hexagonal W₂TiN₃ (P-6m2) / r2SCAN / volume: 10.1 A^3/atom
tetragonal Pb₂CdSn₃Te₆ (P4/mmm), -0.5% strain applied along the [110] axis / PBE / volume: 33.2 A^3/atom
monoclinic CsGaTe₂ (C2/c), under biaxial strain of -3% in the (010) plane / PBEsol / volume: 37.3 A^3/atom; vs measured: unstrained CsGaTe2 (C2/c): volume 38.40 Å³/atom (diffraction)
NbMoRu2 (P4/mmm) / PET-OMAD-S (machine-learned potential) / volume: 14.9 A^3/atom